First-principles data

r2SCAN meta-GGA run on Mg3Pd (space group P6_3cm) finished: lattice parameter along the a axis = 8.009 angstrom, lattice parameter c = 8.291 angstrom [experiment: a = 7.987, c = 8.422 Å (293 K, diffraction)]
r2SCAN meta-GGA run on SrTa2Nb2O6 (space group P4/mmm) finished: lattice parameter along the a axis = 4.161 angstrom, lattice parameter c = 8.081 angstrom